DFT results

In the lab, unstrained W0.5Mo0.5S2 (alloy, P63/mmc) shows a smallest direct gap of 1.92 eV (80 K, reflectance). We ran GLLB-SC on ordered W0.5Mo0.5S2 (#187) (ε_biax = -3% in the (0001) plane) and found that its calculated min. direct gap is 2.302 eV.
Experiment gives LiCoO2 (R-3m) a = 2.818, c = 14.066 Å (diffraction) and a density of 5.05 g/cm³ (layered rhombohedral). When layered lithium cobalt dioxide is calculated with GGA-PBEsol, the lattice constant a is 2.815 Å, the lattice parameter c is 13.80 Å, the crystallographic density D_x is 5.149 g/cc, the average nearest-neighbor distance is 1.951 Å, the shortest Co nearest-neighbour distance is 1.908 Å and the maximum first-shell Co–neighbour separation r_max is 1.908 Å.
When Sc1 Zn4 (#139) is calculated with PW91, the D(E_F) is 0.259 states/eV per atom.
When 4H-carborundum (#186) (ε_biax = +2.25% in the (0001) plane) is calculated with MEAM (force field), the strain energy per atom is 20.38 meV per atom and the average of the two in-plane principal stresses (tension taken as positive) is 13.54 GPa.
When ordered W0.5Mo0.5N (#194) (ε_biax = +0.8% in the (0001) plane) is calculated with GGA-PBE, the volume per atom is 10.3 Å³ per atom.
We ran PET-MAD-S 1.6 (machine-learned potential) on cadmium germanium nitride (CdGeN2) (#160) and found that its formation enthalpy is 0.20 eV per atom.
When Cs3 O8 Ta1 (#121) (ε_biax = +3% in the (110) plane) is calculated with LDA, the volume per atom is 17.8 Å³ per atom.
As measured, InSb (F-43m) has a volume of 33.98 Å³/atom (diffraction). When wurtzite InSb (P63mc) is calculated with r²SCAN, the volume per atom is 35.2 Å³ per atom.
When ordered Sn0.25Si0.75O2 (#12) is calculated with HSE06@PBE, the calculated energy band gap is 5.02 eV.
When C1 Li1 (#71) (ε_biax = -2.4% in the (001) plane) is calculated with CHGNet 0.3.0+D3(BJ) (machine-learned potential), the strain energy per atom is 4.144 meV per atom and the average of the two in-plane principal stresses (tension taken as positive) is -2.139 GPa.
We ran LDA on Br1 P1 Ti1 (#187) (remark: without LO-TO splitting) and found that its top zone-centre optical mode is 450 cm⁻¹.
We ran GGA-PBEsol on NiAs-type iron monosulfide (at the lattice parameters of FeSe) and found that its average nearest-neighbor distance is 2.467 Å and its average distance from the S site to its 6 nearest neighbors is 2.480 Å.
We ran PET-OMAD-S (machine-learned potential) on GaAl2P3 (P3m1) and found that its volume per atom is 20.3 Å³ per atom.
When ordered Sn0.2Si0.8C (#119) (ε_biax = +1.5% in the (001) plane, all other strains zero) is calculated with GFN1-xTB (tight binding), the strain energy per atom is 7.392 meV per atom and the average of the two in-plane principal stresses (tension taken as positive) is 6.539 GPa.
We ran GGA-PBEsol on Au2Na (Fd-3m) (+1.5% uniaxial strain along [110]) and found that its electronic density of states near the Fermi level (within about 0.2 eV) is 0.230 states/eV per atom, its strain energy per atom is 1.114 meV per atom and its uniaxial stress (+ tensile, − compressive) is 1.411 GPa.
When Hg8 S1 Se4 Te3 (#156) is calculated with Stillinger-Weber (force field), the Voigt–Reuss–Hill shear modulus is 16.50 GPa, the modulus of elasticity (Hill average) is 44.45 GPa, the elastic tensor component C11 is 70.05 GPa, the elastic tensor component C12 is 38.18 GPa, the elastic tensor component C13 is 35.38 GPa and the elastic tensor component C33 is 77.18 GPa.
We ran GGA-PBE on Ba1 Gd1 (#221) and found that its net magnetic moment μ is 3.83 μB/atom.
We ran GGA-PBEsol on Al3 As7 Ga4 (#160) (R3m ordering, 14% unlike pairs) and found that its electron effective mass is 0.06 m0.
Measurements on unstrained MgCl2 (R-3m) find a band gap of 9.2 eV. When α-anhydrous magnesium chloride (ε_biax = +1.2% in the (0001) plane) is calculated with HSE06@PBE, the calculated energy band gap is 6.78 eV.
We ran LDA on Cd1 Ga4 Mg1 O8 (#216) (ε_biax = +1% in the (001) plane) and found that its calculated min. direct gap is 2.317 eV.
When Bi1 Li2 Nb1 O6 (#38) is calculated with GGA-PBEsol, the volume per atom is 14.9 Å³ per atom.
When a 2D form of Mo1 Se1 Te1 is calculated with RPBE, the vacuum work function is 4.59 eV.
In experiments on CuCl (F-43m), the band gap is 3.3 eV (at the zone centre). We ran LDA on wurtzite CuCl (P63mc) and found that its calculated min. direct gap is 0.534 eV.
Measurements on LiMnPO4 (Pnma) find an ordered moment of 4.29 μB (for Mn). We ran LAK on LiMnPO4 (P-421m) (remark: not the ground state) and found that its largest on-site spin moment is 4.519 μ_B.
We ran GGA-PBEsol on CdSnGe2O7 (C2) (-0.8% biaxial strain in the (001) plane) and found that its hole effective mass (harmonic mean over directions) is 2.416 m0, its strain energy per atom is 0.892 meV per atom and its average of the two in-plane principal stresses (tension taken as positive) is -1.258 GPa.
When cubic zirconium(III) nitride is calculated with MACE-MPA-0 (machine-learned potential) (remark: without LO-TO splitting), the top zone-centre optical mode is 413 cm⁻¹.
We ran GGA-PBE on ordered Si0.5Sn0.5 (#186) (+2% [1-100] uniaxial strain) and found that its strain energy per atom is 3.241 meV per atom and its uniaxial stress (+ tensile, − compressive) is 1.837 GPa.
We ran HSE on Al3 C3 Sc1 (#194) and found that its calculated energy band gap is 0.75 eV.
When ordered Ge0.5Si0.5O2 (#31) is calculated with GW (G0W0@PBE), the calculated min. direct gap is 5.766 eV.
When SrHfCu10 (P6/mmm) (-0.75% biaxial strain in the (10-10) plane) is calculated with LDA, the strain energy per atom is 0.883 meV per atom and the average of the two in-plane principal stresses (tension taken as positive) is -1.650 GPa.
When W2MoO9 (Cmmm) (-4.5% biaxial strain in the (001) plane) is calculated with GGA-PBEsol, the strain energy per atom is 96.56 meV per atom and the average of the two in-plane principal stresses (tension taken as positive) is -24.30 GPa.
When ordered Sn0.75Ge0.25O (#4) (ε_biax = -3% in the (010) plane, all other strains zero) is calculated with rev-vdW-DF2, the average nearest-neighbor distance is 2.040 Å, the shortest Ge nearest-neighbour distance is 1.925 Å and the maximum first-shell Ge–neighbour separation r_max is 1.958 Å.